First-principles data

At the GGA-PBE level, the (11-20) surface plane of R8 Ge (17.5 Å film with H-terminated surfaces) shows an excess energy per unit surface area vs. the bulk and free H2 molecules of 0.481 J/m^2.
According to GGA-PBEsol, a (100) film of GeTe (about 12 Å thick, with lead in place of the outermost germanium) has a ⟨dNN⟩ of 2.952 angstrom, a thickness d from the bottommost to the topmost atom of 10.62 angstrom and a substituent–host nearest-neighbor distance in the film of 3.144 angstrom.
According to GGA-PBE, the (100) surface plane of rutile-type IrO2 (d_slab = 6.7 Å) (remark: doubtful: it includes the strain energy of another functional's geometry) has a surface energy of 1.98 J/m^2.
At the GGA-PBEsol level, the (100) surface of LaRh2B2C in I4/mmm (7.7 Å film) shows a ⟨dNN⟩ of 1.899 angstrom, a separation of the film's two opposite outermost atomic planes of 5.864 angstrom and a min. internuclear distance of 1.463 angstrom.
According to HSE06@PBE, the (100) surface plane of AlGa2Sb3 in I-4m2 (d_slab = 4.4 Å) has a theoretical smallest direct gap of 1.586 eV.
At the HSE06@PBE level, the (001) surface plane of Li4NH in I4_1/a (d_slab = 7.4 Å) shows an E_vac − E_CBM of 1.32 eV.
As measured, Al0.5In0.5N (alloy, wurtzite, P63mc) has an optical gap of 2.56 eV (film, sputtered on sapphire, degenerate n-type 10^20-10^21 cm-3, Burstein-Moss shifted). At the HSE06@PBE level, AlInN2 in P3m1 shows a theoretical E_gap of 2.05 eV.
At the r²SCAN level, V_Mn (q = 0) in Mn2CsP2 in I4/mmm (25 atoms per supercell, pure elements as reference) (remark: doubtful: it includes the strain energy of another functional's geometry) shows an E_form of 1.36 eV.
Measurements on PdFe (disordered fcc, Fm-3m) find a saturation moment per atom of 1.5 μB (298 K, atomically disordered). At the GGA-PBEsol level, L10 PdFe in P4/mmm shows a total magnetic moment per atom of 1.61 μB/atom.
According to optB88-vdW, a neutral Si-on-Te antisite in ZrSiTe in P4/nmm (24-atom cell, from the pure elements) (remark: doubtful: it includes the strain energy of another functional's geometry) has an E_form of 0.99 eV.
At the rev-vdW-DF2 level, Sb_Bi (q = 0) (next to 3 Se and 3 Te) in Bi2Sb2Se3Te3 in Cm (simulation box of 30 atoms) shows a theoretical largest Eg near the Fermi energy of 0.267 eV and a theoretical HOMO-LUMO gap of 0.267 eV.
At the GGA-PBEsol level, Sn3GeTe4 in R3m shows a volume per atom of 30.2 Å3/atom.
According to GGA-PBE, the (001) surface plane of TiMgO3 in C2/m (d_slab = 17.8 Å) has an E_vac − E_CBM of 5.81 eV.
According to MACE-MPA-0 (machine-learned potential), CdZn2Mg2O5 in Cm has a G_VRH of 36.05 GPa, a Hill Young's modulus EH of 97.31 GPa, a highest zone-center phonon frequency of the computed cell of 536.6 cm⁻¹ and an enthalpy of mixing ΔH_mix from the Cm end members Mg2Zn3O5 and Mg2Cd3O5 of 5.500 meV per atom.
According to r²SCAN, K4AgAuBi2 in C2/m has a theoretical E_gap of 1.17 eV.
At the GGA-PBE level, P_Te (next to 2 Cd and 2 Hg) in HgCdSTe in P2 (substitution level 1/6) shows a substitutional energy of 1.23 eV.
At the GGA-PBE level, Ta_Ti in half-Heusler SnPtTi in F-43m (substitution level 1/8) (remark: doubtful: it includes the strain energy of another functional's geometry) shows a substitutional energy of 1.57 eV.
At the HSE06@PBE level, V_Al (q = 0) (4-fold site) in a sheet of H2Al2SO3 (simulation box of 32 atoms) shows an ionization potential of 6.81 eV.
In experiments on undoped LiMgN (alloy, Fm-3m), the band gap is 3.3 eV. At the LAK level, a neutral H interstitial in LiMgN in Pnma (24-atom cell) shows a theoretical largest Eg near the Fermi energy of 2.650 eV and a theoretical HOMO-LUMO gap of 0.000 eV.
When SnBaF4 (P4/nmm) is measured, a = 4.352 Å (298 K, neutron powder diffraction) and the density is 5.15 g/cm³ (tetragonal, X-ray density). At the PBE+D3(BJ) level, t-SnBaF4 shows a cell parameter a of 4.399 angstrom, a cell length c of 10.79 angstrom, a theoretical density of 5.281 g/cm3, a ⟨dNN⟩ of 2.344 angstrom and an average interlayer distance d of 10.79 angstrom.
At the SCAN level, AlScBiLaO6 in I-4 (remark: doubtful: it includes the strain energy of another functional's geometry) shows an enthalpy of mixing ΔH_mix from the I4/m end members La2ScAlO6 and Bi2ScAlO6 of -2.394 meV per atom.
At the r2SCAN+D3(BJ) level, a sheet of AsSbSe2Te in R3m (1L) (remark: doubtful) shows an ionization potential of 5.62 eV.
At the AM05 level, C_N (next to 3 Si) in Ge3Si3N8 in P-6 (substitution level 1/16) (remark: doubtful) shows a theoretical largest Eg near the Fermi energy of 1.802 eV.
According to GGA-PBE, Hf_Zr in AlTaZrC in P-6m2 (dopant: Hf, 25%) has a DOS within ~0.4 eV of EF of 0.340 states/eV per atom.
Experimentally, Cr3Si (Pm-3n) has a = 4.555 Å (A15). According to GGA-PBE, Cr3Si in Pm-3n has a cell parameter a of 4.512 angstrom.
According to GGA-PBEsol, IrHfSi2 in Pmn2_1 has a DOS within ~0.2 eV of EF of 0.396 states/eV per atom.
According to PET-OMat-S (machine-learned potential), N_S in In2FeS4 in I4_1/amd (substitution level 1/16) has a substitutional energy of 2.02 eV.
According to PBE+D3, S substituting for Te (site 1 of 6) in BiSb5Te6 in P3m1 (1 in 18) (remark: doubtful: it includes the strain energy of another functional's geometry) has a substitutional energy of 0.00 eV.
As measured, OsSi (P213) has a volume of 13.22 Å³/atom (diffraction). At the PET-OMat-S (machine-learned potential) level, FeSi-type OsSi in P213 shows a volume per atom of 13.8 Å3/atom.
According to HSE06@PBE, HfTeO5 in Pnma has a theoretical E_gap of 3.19 eV.
According to LDA, the (110) surface plane of NiCoSi2 in Pmm2 (d_slab = 8.7 Å) has a DOS within ~0.2 eV of EF of 0.583 states/eV per atom and a highest spin magnetic moment among all atomic sites of 0.000 Bohr magnetons.
According to r²SCAN, the (111) surface plane of L12 Cu3Pt (d_slab = 8.6 Å) has a WF of 4.97 eV.